We ran HSE12s on a neutral Ag-on-In antisite (5-fold site) in Ba2AgIn3Sn4 in P-4m2 (30-atom cell) and found that its density of states within about 0.4 eV of the Fermi level is 0.299 states/eV per atom.
We ran r²SCAN on the (001) face of magnesium iridium germanide (MgIrGe) in P4/nmm, #129 (t_film = 12.3 Å) and found that its density of states within about 0.2 eV of the Fermi level is 0.419 states/eV per atom.
We ran LDA on intermetallic Ta₆PdPt in Pm3̄, #200 and found that its volume is 17 Å³ per atom.
We ran LDA on Mn3Ge in P63/mmc and found that its density of states within about 0.4 eV of the Fermi level is 1.297 states/eV per atom, its spin polarisation near the Fermi level is 39.93 % and its largest spin moment on one atom is 1.213 μB. In the lab, it shows an ordered moment of 2.2 μB (for Mn, give or take 0.1, at 10 K, by polarised neutron diffraction, on a single crystal).
When Ni replacing Ga (Ni_Ga) in NaCl-type gallium telluride (1/16 substitution) is calculated with GGA-PBEsol, the substitution energy is 0.3 eV.
We ran GGA-PBEsol on a neutral Y-on-Sb antisite (Y_Sb) in yttrium gallium antimonide (YGa₂Sb) in P4/mmm, #123 (32-atom host supercell) and found that its density of states within about 0.4 eV of the Fermi level is 0.451 states/eV per atom.
When the (100) face of barium indium germanide (Ba₃In₂Ge₂) in Immm, #71 (t_film = 11.2 Å) is calculated with HSE, the work function is 3.2 eV.
When a neutral Pd-on-Cu antisite (Pd_Cu) in palladium copper arsenide (Pd₅CuAs) in P4/mmm, #123 (vs. pure elements, 28 atoms/cell) is calculated with WC (remark: doubtful: it includes the strain energy of another functional's geometry), the formation energy is 0.1 eV.
When a (100) film of yttrium iridium phosphide (YIr₂P₂) (~8 Å thick, indexed on the ordered crystal's axes, outermost Ir replaced by Pt) is calculated with r²SCAN, the work function is 4.4 eV.
We ran r²SCAN on TaHf₃SiC in Aem2, #39 and found that its density is 13.12 g/cm³, its mean distance to the nearest neighbour is 2.524 Å, its lattice constant a is 8.596 Å, its lattice constant b is 5.101 Å, its lattice constant c is 8.738 Å and its mean distance from C to its 10 nearest neighbours is 2.541 Å.
We ran HSE on a (100)-oriented YBO₂Se surface in Cmc2₁, #36 (t_film = 8.4 Å) and found that its calculated smallest direct gap is 3.645 eV.
We ran HLE16 on a (010)-oriented AlCuSSe surface in Cc, #9 (t_film = 7.6 Å) and found that its calculated band gap is 2.7 eV.
We ran GGA-PBEsol on scandium gallium arsenide (Sc₁₀Ga₃As₃) in P6̄2m, #189 and found that its formation energy is -0.9 eV per atom.
We ran HSE on a neutral As vacancy (next to 2 B and 2 Ga) in Ga3B2As5 in Imm2 (50-atom cell) and found that its calculated widest gap near the Fermi level is 0.282 eV, its calculated gap between filled and empty levels is 0.000 eV, its net spin moment of the cell is 1 μB and its largest spin moment on one atom is 0.216 μB.
When a neutral Al vacancy in AlNbO4 in F-43m (24-atom cell) is calculated with r²SCAN, the net spin moment of the cell is 3 μB and the largest spin moment on one atom is 0.594 μB.
When a (101̄0)-oriented intermetallic Zr₂Ni₄ZnAl surface in P3̄m1, #164 (t_film = 7.0 Å) is calculated with r²SCAN, the mean distance to the nearest neighbour is 2.419 Å, the distance between the film's outermost nuclei is 5.586 Å and the shortest distance between two atoms is 2.363 Å.